Calculations on a neutral vacancy on the O sublattice in Ni₅HfO₄(BO₃)₂ [#62] with r²SCAN+U yield a vacancy-induced change in total magnetic moment of 0.00 μ_B.
As measured, ErNiSi3 (Cmmm) has a volume of 16.12 Å³/atom (295 K, diffraction). With DFT-r2SCAN, we obtain for ErNiSi3 [Cmmm] an atomic volume of 15.9 Å^3/atom.
Calculations on ScTiVO₄ [#95] with r²SCAN+U yield a maximum on-site magnetic moment of 2.12 μ_B, a net magnetization of 0.00 T and an energy of the lowest non-ferromagnetic order relative to the ferromagnetic state of -48.4 meV per magnetic atom.
With r²SCAN+rVV10, we obtain for BaHfN₂ [#129] a density ρ of 8.04 g/cm3, an E_compound − E_competing phases of -111 meV per atom and an atomisation energy per atom of 6.28 eV per atom.
With DFT-HSE06, we obtain for K₂SrSnTe₄ [#121] a computed minimum direct band gap of 1.63 eV and a computed Eg (with SOC) of 1.57 eV.
With r²SCAN+U, we obtain for Gd₇YV₈F₄₈ [#225] (remark: the magnetic order is undecided) a maximum on-site magnetic moment of 6.84 μ_B, a net magnetization of 0.34 T and an energy of the lowest non-ferromagnetic order relative to the ferromagnetic state of -2 meV per magnetic atom.
Calculations on ThZr₁₅O₃₂ [#1] with PBE0 yield a total magnetic moment per atom of 0.00 μ_B/atom.
With r²SCAN+rVV10, we obtain for GeSiS₃(100) surface [#14] an E_surf of 0.14 J/m2.